Simulation summary

Formula & Symmetry & System & Method & Remark & Result & expt. \\
\hline
Ga$_{2}$NP & P3m1 & - & PBE & - & volume 16.1 Å³ per atom & - \\
beta-Sn3N4 & P63/m & - & PBE & doubtful: the gap is so narrow that the bands may be inverted & direction-averaged hole mass m$_{h}$ (harmonic mean) 3.079 mₑ & - \\
ordered AlSb$_{0.75}$P$_{0.25}$ & P$\bar{4}$3m & germanium replacing antimony, sublattice concentration 1/12 & HSE06 & - & calculated max. energy gap near E$_{F}$ 0.942 eV; calculated energy of the lowest unoccupied state relative to the highest occupied state 0.000 eV; net spin magnetic moment per cell 1 μB; largest on-site spin moment 0.154 μB & - \\
TiNiGe2 & Pmn21 & - & r2SCAN & - & volume 14.7 Å³ per atom & - \\
GaAlNP & P3m1 & (11-20) surface, 5.2 Å film & MS2 & - & IP 5.52 eV & - \\
MoSSe & Imm2 & - & PET-OMat-S+D3(BJ) (machine-learned potential) & - & volume 18.6 Å³ per atom & - \\
rock-salt InN & Fm$\bar{3}$m & - & revPBE & doubtful: the gap is so narrow that the bands may be crossed or inverted & calculated energy band gap 0.13 eV & InN (wurtzite, P63mc): band gap 0.69 eV (298 K) \\
RhPb$_{2}$ & I4/mcm & (101) surface plane, slab thickness = 8.8 Å & r2SCAN & - & average nearest-neighbor distance ⟨d$_{NN}$⟩ 2.779 Å; height difference between the highest and lowest nuclei in the film 7.263 Å; minimum nearest-neighbour distance 2.684 Å & - \\
Nb$_{2}$Mo$_{2}$Se$_{3}$S$_{3}$ & Pm & - & r2SCAN & - & E$_{form}$ -0.91 eV atom⁻¹ & - \\
RuNi$_{7}$Si$_{4}$ & C2/m & - & PBEsol & - & minimum nearest-neighbour distance 2.242 Å & - \\
ordered TiSi$_{0.5}$Ge$_{1.5}$ & C2 & (100) surface plane, slab thickness = 6.4 Å & PBE & - & work function Φ 4.09 eV & - \\
CdInAlO4 & R3m & (11-20) surface, 5.0 Å film & PBE & - & calculated energy band gap 0.90 eV & - \\
Pt2Li3AgH4 & C2 & - & LDA & doubtful & electronic density of states near the Fermi level (within about 0.4 eV) 0.132 states/eV per atom & - \\
GdYSb$_{2}$ & R$\bar{3}$m & - & PBE & - & net magnetization 1.74 μB per atom & - \\
TiPBr & P3m1 & sheet, 1 monolayer & r2SCAN+D3(BJ) & - & calculated energy band gap 1.59 eV & - \\
In$_{5}$AlP$_{6}$ & Pm & cadmium replacing indium (site 2 of 5), sublattice concentration 1/10 & LDA & - & substitution energy E$_{sub}$ 1.01 eV & - \\
MgO$_{2}$ & R$\bar{3}$m & lithium replacing magnesium, sublattice concentration 1/8 & PBE & - & calculated max. energy gap near E$_{F}$ 2.666 eV; calculated energy of the lowest unoccupied state relative to the highest occupied state 0.000 eV & MgO2 (Pa-3): optical gap 4.41 eV (nanostructure, UV-Vis absorption) \\
epsilon-Cu3Sn & Pmmn & (100) surface, 4.2 Å film & PET-OMat-S (machine-learned potential) & - & γ$_{surf}$ 0.97 J/m2 & - \\
AlB$_{5}$N$_{6}$ & Cm & neutral nitrogen-site vacancy (site 6 of 6), 36-site supercell, all Δμ = 0 relative to the elemental phases & LDA & doubtful: it includes the strain energy of another functional's geometry & energy of formation 7.25 eV & - \\
Bi$_{2}$O$_{2}$Se & I4/mmm & (101) surface plane, slab thickness = 11.1 Å & LDA & - & conduction band minimum below the vacuum level 3.57 eV & - \\
ordered In$_{0.5}$Ga$_{0.5}$N & R3m & - & r2SCAN & doubtful & calculated max. energy gap near E$_{F}$ 0.528 eV & In0.5Ga0.5N (alloy, wurtzite, P63mc): band gap 1.75 eV (film, 295 K, optical absorption) \\
ordered Mg$_{0.125}$Zn$_{0.875}$O & Amm2 & neutral zinc-site vacancy (site 2 of 4), 32-atom simulation cell & PBEsol & doubtful: the moment doesn't fit the electron count, so bands are partly filled on this k-mesh & net spin magnetic moment per cell 1.895 μB; largest on-site spin moment 0.281 μB & - \\
ZrSe$_{2}$ & - & sheet & PBEsol & - & conduction band minimum below the vacuum level 5.62 eV & - \\
HfTaC$_{2}$ & P4/mmm & oxygen replacing carbon (next to 2 Hf and 4 Ta), sublattice concentration 1/16 & r2SCAN & - & a 3.226 Å; length of lattice vector c 4.513 Å; avg. dopant–NN distance (6 neighbors) 2.389 Å; lattice volume change on a per-atom basis 0.269 % & - \\
SrCaCd$_{4}$Sb$_{4}$ & P$\bar{3}$m1 & - & MS2 & - & calculated energy band gap 0.22 eV & - \\
BaSeO4 & Pnma & (100) surface, 13.7 Å film & PBE & - & calculated energy band gap 3.51 eV & - \\
Zn2SO & Cm & (010) surface, 15.6 Å film & PBE & - & conduction band minimum below the vacuum level 4.29 eV & - \\
AuCuSn$_{2}$ & Imm2 & - & LDA & - & electronic density of states near the Fermi level (within about 0.2 eV) 0.338 states/eV per atom & - \\
SiGe & Pmma & neutral Si-on-Ge antisite, 32-atom cell, Ge-rich & PBE & - & energy of formation -0.05 eV & - \\
NaMgBO$_{3}$ & C2/c & germanium replacing boron, sublattice concentration 1/6 & HSE06@PBE & - & calculated max. energy gap near E$_{F}$ 2.037 eV; calculated energy of the lowest unoccupied state relative to the highest occupied state 1.852 eV; net spin magnetic moment per cell 1 μB; largest on-site spin moment 0.187 μB & - \\
trirutile-type Li$_{2}$TiF$_{6}$ & - & neutral fluorine-site vacancy (site 1 of 2), 36-atom simulation cell & r2SCAN & - & net spin magnetic moment per cell 1 μB; largest on-site spin moment 0.429 μB & - \\
ordered Ga$_{0.8}$Al$_{0.2}$N & I$\bar{4}$ & (100) surface plane, slab thickness = 3.5 Å & HSE06@PBE & - & calculated energy band gap 1.54 eV & Ga0.8Al0.2N (alloy, P63mc): optical gap 3.88 eV (film, 298 K, n-type, on sapphire, transmission cut-off near 320 nm, optical transmission) \\